GGA-PBEsol run on TaC (#194) finished: cell volume per atom = 11 Å³ per atom [expt.: TaC (Fm-3m): volume = 11.04 Å³/atom (diffraction)]
r²SCAN run on PdBeO2 (#131) finished: cell volume per atom = 10 Å³ per atom
r2SCAN+U run on W2SnCaO8 (#5) finished: cell volume per atom = 14 Å³ per atom
HSE06 run on GaGe6As (#121) finished: cell volume per atom = 23 Å³ per atom
r²SCAN run on ordered Cs0.5K3.5Br (#166) finished: cell volume per atom = 64 Å³ per atom
r²SCAN run on BeSi4S9 (#136) finished: cell volume per atom = 23 Å³ per atom
r²SCAN run on Suzuki phase MgLi6Br8 finished: cell volume per atom = 22 Å³ per atom
r²SCAN run on ScAgSe2 (#156) finished: cell volume per atom = 24 Å³ per atom
r²SCAN run on Os3B (R-3c) finished: cell volume per atom = 13 Å³ per atom
r2SCAN+D4 run on Cu2Te (#164) finished: cell volume per atom = 17 Å³ per atom
r²SCAN run on RuGe (#221) finished: cell volume per atom = 14 Å³ per atom
r²SCAN run on RuHfP (#62) finished: cell volume per atom = 15 Å³ per atom